First-principles data

KBa3CaB3N6 (R-3m, no. 166) was studied in an estimate of Ce³⁺'s light (PBEsol ΔSCF and a learned potential's force constants), where its estimated Ce³⁺ Stokes shift equals 0.29 eV and its est. emission FWHM per band (Ce³⁺ doublet, 300 K) equals 222 meV.
K2GdBr5 (Pnma) was studied in an estimate of Ce³⁺'s light (r2SCAN+U ΔSCF and a learned potential's force constants), where its estimated Ce³⁺ Stokes shift equals 0.08 eV and its est. emission FWHM per band (Ce³⁺ doublet, 300 K) equals 111 meV.